1. trigonal AuCuSn₂ (101̄0) surface (P3̄m1), 3.7 Å slab: PBEsol calculated energy gap 0.0 eV
2. orthorhombic CaCdS₂O₈ (010) surface (Amm2), 10.4 Å slab: HSE06@PBE calculated energy gap 5.6 eV
3. bcc Au (110) surface, 6.9 Å slab: PW91+SOC calculated energy gap 0.0 eV [lab value: bulk Au (Fm-3m): band gap = 0 eV (a metal, no gap)]
4. monoclinic ordered In₀.₆₂₅Al₀.₃₇₅Te (C2): r²SCAN0 calculated energy gap 1.2 eV
5. monoclinic Ca₃MgCl₈ (C2/m): PBE+D3 calculated energy gap 4.9 eV
6. WSeTe (P-3m1): HSE06@PBE calculated energy gap 0.9 eV
7. monoclinic Pb₃SnO₄ (Pm): PBE0@PBE calculated energy gap 3.0 eV
8. Ga3PAs2 (Imm2), (100) surface, 5.9 Å film: PBEsol calculated energy gap 0.2 eV
9. ordered K₀.₅Na₀.₅H, (110) film, ~10 Å slab cut parallel to {100} of the cubic parent structure, with Rb occupying the outermost K sites: HSE06@PBE calculated energy gap 3.2 eV
10. orthorhombic ordered WS₁.₅Se₀.₅ (Pmc2₁), sheet, thickness 1 layer: HSEsol calculated energy gap 2.4 eV
11. monoclinic Cd₄S₂TeSe (Pm): PBEsol calculated energy gap 0.3 eV
12. cubic AuIn₂ (110) surface (Fm3̄m), 11.8 Å slab: PBE calculated energy gap 0.0 eV [lab value: bulk AuIn2 (Fm-3m): band gap = 0 eV (a metal, no gap)]